DFT results

La5YBi2Te4 in C2 / GGA-PBEsol / energy of formation -1.40 eV/atom
U2PN2 in P-3m1 / LDA+SOC / density of states within about 0.2 eV of the Fermi level 2.169 states/eV per atom / largest spin moment on one atom 0.419 μB / largest orbital moment on one atom, in size 0.766 μB; vs observed: ordered moment = 1.7 μB (for U, 4 K, neutron diffraction)
Pb$_{5}$S$_{3}$Se$_{2}$(110) slab in I4/mmm, 12.0 Å thick layer / MACE-MPA-0 (machine-learned potential) / surface energy 0.13 J/m2
NbTa$_{7}$Mo in Imm2 / r2SCAN meta-GGA / density of states within about 0.4 eV of the Fermi level 1.160 states/eV per atom / energy of mixing from NbMo8 and NbTa8 in the I4/mmm structure -40.83 meV/atom
bcc Ta(311) slab, 3.5 Å thick layer / r2SCAN meta-GGA / density of states within about 0.2 eV of the Fermi level 1.421 states/eV per atom
HfNb2IrO8 in Cmmm / vdW-DF2 (remark: doubtful: it includes the strain energy of another functional's geometry) / energy of formation -2.68 eV/atom
CrPd$_{14}$Te in P4/mmm, neutral vacant Pd site (site 4 of 5), periodic cell with 32 atoms / r2SCAN meta-GGA / density of states within about 0.4 eV of the Fermi level 1.134 states/eV per atom / spin polarisation near the Fermi level 22.55 % / largest spin moment on one atom 3.521 μB
GaVO$_{4}$ in Cmcm / r2SCAN meta-GGA (remark: doubtful) / mean electron mass 3.37 m_e
La$_{2}$SSe$_{2}$ in Cmcm / vdW-DF-cx (remark: doubtful: it includes the strain energy of another functional's geometry) / energy of formation -2.17 eV/atom
CaMnGe$_{2}$O$_{7}$ in C2, neutral vacant O site (site 2 of 4), periodic cell with 33 atoms / r2SCAN meta-GGA / calculated widest gap near the Fermi level 1.031 eV / calculated gap between filled and empty levels 1.031 eV
In$_{3}$GaTe$_{2}$Se$_{2}$ in Pm, 2D sheet, 1 layer thick / rVV10 / cleavage energy 0.31 J/m2
wurtzite BP, Br at the P position, doped with 12.5% bromine / WC (remark: doubtful: the cells may differ in a second way, such as a distortion that only some of them made, so their differences needn't come from the stated change) / calculated widest gap near the Fermi level 1.518 eV / calculated gap between filled and empty levels 1.518 eV; vs observed: undoped BP (F-43m): band gap = 2.1 eV (indirect)
BaPdP(100) slab in I4$_{1}$md, 8.7 Å thick layer / r²SCAN+SOC / work function 2.67 eV
Mo$_{4}$Co$_{3}$ in P6/mmm / PET-OMat-S (machine-learned potential) / elastic constant C44 99.25 GPa / Poisson's ratio (Hill average) 0.273 / longitudinal speed of sound in a polycrystal 6.432 km/s / transverse speed of sound in a polycrystal 3.596 km/s / elastic Debye temperature 502.8 K
Sc$_{3}$AsTe(010) slab in P2$_{1}$/m, 5.9 Å thick layer / r²SCAN+rVV10 / work function 3.40 eV
MnNiF$_{6}$ in R$\bar{3}$ / EV93 / largest spin moment on one atom 2.847 μB
La2NiCuO6 in R-3, (11-20) surface, 10.9 Å film / DFT-LDA / density of states within about 0.2 eV of the Fermi level 0.384 states/eV per atom
La5InTe4 in I4/m, Se substituting for Te, 1 in 16 / r2SCAN meta-GGA / lattice constant a 10.30 Å / lattice constant c 6.494 Å / mean distance from the doped site to its 6 nearest neighbours 3.156 Å / change in volume per atom -0.848 %
KOsOCl$_{4}$ in C2/m, 2D sheet, 2-layer / vdW-DF2 (remark: doubtful) / largest spin moment on one atom 0.000 μB
AgBC$_{4}$N$_{4}$ in P$\bar{4}$3m, Cl at the C position, 1 out of 12 / GGA-PBEsol / substitution energy 2.63 eV
Ti$_{4}$VO$_{8}$ in C2/m, neutral vacant Ti site (site 1 of 3), periodic cell with 26 atoms / r²SCAN+rVV10 / density of states within about 0.4 eV of the Fermi level 0.224 states/eV per atom / spin polarisation near the Fermi level 26.98 % / largest spin moment on one atom 1.421 μB
BaPtPdAl2 in Cmme, (110) surface, 4.5 Å film / HISS / work function 2.43 eV
YSi$_{2}$, (10$\bar{1}$1) slab, about 8 Å thick, with tin in place of the outermost silicon / GGA-PBEsol / mean distance to the nearest neighbour 2.606 Å / height between the outermost atoms 7.407 Å / distance from a replaced site to the nearest atom of the rest of the film 2.622 Å
chalcopyrite ZnGeAs$_{2}$ in I$\bar{4}$2d, Sn at the Ge position, 1 out of 8 / PET-OMAD-S (machine-learned potential) / substitution energy 0.01 eV